First-principles data

formula  space group  theory  shear modulus [GPa]  Young's modulus E [GPa]  expt.
hexagonal Nb5N6  P63/mcm, No. 193  r²SCAN  165  416  -
NbMoS  P4/nmm  r2SCAN+rVV10  73  177  -
triclinic Bi4Nb10WTcO36  P-1, No. 2  r²SCAN  74  179  -
cubic Sb4Si3O12  I-43d, No. 220  r²SCAN  46  98  -
cubic Ni2Cd3Ge  Fd-3m, No. 227  r²SCAN  48  127  -
La4Ge3  I-43d  r2SCAN+rVV10  32  80  -
monoclinic CuMg11Ni12O24  C2/m, No. 12  r2SCAN+U  103  261  -
monoclinic Li2ScHfN3  P21/m, No. 11  r²SCAN  133  312  -
LaTeF  P63/mmc  r2SCAN+rVV10  42  107  -
LaYCu2O2Se2  P4mm  r²SCAN  32  87  -
rhombohedral In2V3Cl8  R-3m, No. 166  r2SCAN+rVV10  8  21  -
B2 FeRh  Pm-3m  r²SCAN  86  227  Young's modulus 170 GPa (measured Young's modulus)
MnPd15S16  I-4  r²SCAN  33  90  -
monoclinic La15Cu16PdO48  Cm, No. 8  r2SCAN+U  74  192  -
orthorhombic dilithium acetylide (Li2C2)  Immm, No. 71  r²SCAN  30  74  -
rhombohedral TaNb2Au2C2  R-3m, No. 166  r²SCAN  89  234  -